{"compound": "BeHg6Te7", "space_group": "R3", "method": "PET-OMAD-S (machine-learned potential)", "Voigt–Reuss–Hill shear modulus [GPa]": 14.58, "Hill-averaged Young's modulus [GPa]": 39.23, "single-crystal elastic constant C11 [GPa]": 65.74, "single-crystal elastic constant C12 [GPa]": 31.79, "single-crystal elastic constant C13 [GPa]": 27.98, "single-crystal elastic constant C33 [GPa]": 72.82}
{"compound": "Mg3Y2CuAu", "space_group": "P1", "method": "PBEsol", "near-Fermi-level density of states (DOS, window half-width ≈ 0.4 eV) [states/eV per atom]": 0.622, "ΔE relative to the Amm2 configuration [meV atom⁻¹]": 0.809}
{"compound": "C8H7BrO2Ru", "space_group": "P-1", "system": "at 2 GPa", "method": "rVV10", "V/N [Å³ per atom]": 11, "measured": "C8H7BrO2Ru (P-1) at ambient pressure: volume = 12.71 Å³/atom (298 K, diffraction)"}
{"compound": "NpAu2Si2", "space_group": "I4/mmm", "method": "LDA", "E_form [eV per atom]": -0.2}
{"compound": "Be3HgTe4", "space_group": "P-43m", "method": "SCAN", "effective mass of electrons [m0]": 0.14}
{"compound": "FeZnPb2O6", "space_group": "R3", "system": "-1.5% uniaxial strain along [0001]", "method": "PBEsol+DMFT", "highest long-lived on-site d-electron moment in the paramagnetic (PM) phase [μB]": 4.650, "instantaneous d-shell moment (maximum over sites) [μB]": 4.688}
{"compound": "Hf2RuPdAs2", "space_group": "I-42d", "method": "PET-MAD-S 1.6 (machine-learned potential)", "E_form [eV per atom]": -0.8}
{"compound": "NbSn", "space_group": "Pm-3m", "method": "RPA@r2SCAN", "energy relative to the I4/mmm phase [meV atom⁻¹]": 110.0}
{"compound": "MgMnIn4Se8", "space_group": "R3m", "method": "PET-OMat-S (machine-learned potential)", "remark": "not the ground state", "Voigt–Reuss–Hill shear modulus [GPa]": 16.90, "Hill-averaged Young's modulus [GPa]": 45.53, "single-crystal elastic constant C11 [GPa]": 83.72, "single-crystal elastic constant C12 [GPa]": 38.73, "single-crystal elastic constant C13 [GPa]": 30.77, "single-crystal elastic constant C33 [GPa]": 80.14}
{"compound": "Ti3TaTl2C2", "space_group": "P3m1", "system": "at 6 GPa", "method": "HSE06", "near-Fermi-level density of states (DOS, window half-width ≈ 0.2 eV) [states/eV per atom]": 0.242}
{"compound": "KBe2F5", "space_group": "C2", "system": "+1% uniaxial strain along [001]", "method": "r2SCANh", "theoretical minimum direct band gap [eV]": 9.120}
{"compound": "CdScAu", "space_group": "P-62m", "method": "PBEsol", "theoretical Eg [eV]": 0.0}
{"compound": "PbGe3O8", "space_group": "C2/m", "system": "-1.6% uniaxial strain along [010]", "method": "PBEsol", "effective mass of electrons [m0]": 0.17}
{"compound": "RbNa5As2", "space_group": "Immm", "system": "+1% biaxial strain in the (010) plane", "method": "PET-OMat-S (machine-learned potential)", "E_strained − E_unstrained [meV atom⁻¹]": 0.612, "average in-plane stress (σxx + σyy)/2 (tensile > 0) [GPa]": 0.295}
{"compound": "Hf2NbSnS8", "space_group": "P2/m", "method": "r2SCAN+D3(BJ)", "near-Fermi-level density of states (DOS, window half-width ≈ 0.4 eV) [states/eV per atom]": 0.264, "Voigt–Reuss–Hill shear modulus [GPa]": 26.32, "Hill-averaged Young's modulus [GPa]": 64.43, "ν_VRH": 0.224}
{"compound": "C5H5NO3", "space_group": "Pnma", "system": "at 4 GPa", "method": "r2SCAN+D3(BJ)", "lowest optical phonon frequency at Γ (imaginary shown as negative) [cm^-1]": -30.73}
{"compound": "Nb3CAs", "space_group": "Cmcm", "system": "on the lattice of V3CAs", "method": "LDA", "near-Fermi-level density of states (DOS, window half-width ≈ 0.2 eV) [states/eV per atom]": 0.447}
{"compound": "Sc3AlN4", "space_group": "C2/m", "method": "r2SCAN", "theoretical density [g cm⁻³]": 4.223, "mean NN distance [Å]": 2.166}
{"compound": "Li2ZnGeS2Se2", "space_group": "Fmm2", "method": "r2SCAN", "E_form [eV per atom]": -1.0}
{"compound": "anatase (TiO2)", "system": "+1.5% shear strain between [001] and [110]", "method": "MACE-MPA-0 (machine-learned potential)", "E_strained − E_unstrained [meV atom⁻¹]": 0.440, "σ_shear [GPa]": 0.805}
{"compound": "bromoform (CHBr3)", "space_group": "P6_3", "system": "at 4 GPa", "method": "r2SCAN+D3(BJ)", "effective mass of electrons [m0]": 0.82}
{"compound": "WPS5", "space_group": "C2/c", "method": "LDA", "near-Fermi-level density of states (DOS, window half-width ≈ 0.4 eV) [states/eV per atom]": 0.357}
{"compound": "Ta4Nb4Mo", "space_group": "I4/mmm", "method": "r2SCAN", "V/N [Å³ per atom]": 18}
{"compound": "LaScO3", "space_group": "R-3c", "method": "MACE-MPA-0 (machine-learned potential)", "E_form [eV per atom]": -3.7}